[r²SCAN] ScNbO₄ in P2₁/c (remark: without LO-TO splitting): highest optical phonon frequency at Γ = 835 cm⁻¹
[GGA-PBEsol] CaYCdAg in F4̄3m (remark: without LO-TO splitting): highest optical phonon frequency at Γ = 187 cm⁻¹
[optB88-vdW] Bi₂Ir in Fm3̄m (remark: without LO-TO splitting): highest optical phonon frequency at Γ = 117 cm⁻¹
[optPBE-vdW] NbVAu₂ in P4/mmm, +1.5% biaxial strain in the (110) plane, other dimensions held (remark: without LO-TO splitting): highest optical phonon frequency at Γ = 178 cm⁻¹
[rVV10] Sc2PbS4 in R-3m (remark: without LO-TO splitting): highest optical phonon frequency at Γ = 309 cm⁻¹
[GGA-PBEsol] AgCu in P6₃/mmc (remark: without LO-TO splitting): highest optical phonon frequency at Γ = 282 cm⁻¹
[SevenNet-l3i5 (machine-learned potential)] BaLaSn₂O₆ in Fm3̄m (remark: without LO-TO splitting): highest optical phonon frequency at Γ = 575 cm⁻¹
[r²SCAN] SrIn₂O₄ in Pnma, -1.6% biaxial strain in the (001) plane (remark: without LO-TO splitting): highest optical phonon frequency at Γ = 604 cm⁻¹
[GGA-PBEsol] Ru₃Rh₂Pt in P3m1 (remark: without LO-TO splitting): highest optical phonon frequency at Γ = 239 cm⁻¹
[GGA-PBEsol] Ir2CoNi in C2/m, +0.75% uniaxial strain along [100] (remark: without LO-TO splitting): highest optical phonon frequency at Γ = 259 cm⁻¹
[r²SCAN+D3(BJ)-ATM] Ga₃GeCN₃ in Pm (remark: without LO-TO splitting): highest optical phonon frequency at Γ = 759 cm⁻¹
[GGA-PBEsol] ZnV2O6 in C2, +5.4% shear strain between [010] and [001] (remark: without LO-TO splitting): highest optical phonon frequency at Γ = 986 cm⁻¹ [experiment: unstrained ZnV2O6 (C2/m): highest zone-centre phonon = 914 cm⁻¹ (powder, Raman)]
[GGA-PBEsol] Y₃CuZn₃Si₂ in P6̄2m (remark: without LO-TO splitting): highest optical phonon frequency at Γ = 327 cm⁻¹
[PET-MAD-S 1.6 (machine-learned potential)] Al₂SiS in I4̄2d (remark: without LO-TO splitting): highest optical phonon frequency at Γ = 481 cm⁻¹
[HSE] CoPtF₆ in R3̄ (remark: without LO-TO splitting): highest optical phonon frequency at Γ = 629 cm⁻¹
[HSE] Pb₆S₃SeTe₂ in C2/m, +5.4% shear strain between [010] and [100] (remark: without LO-TO splitting): highest optical phonon frequency at Γ = 200 cm⁻¹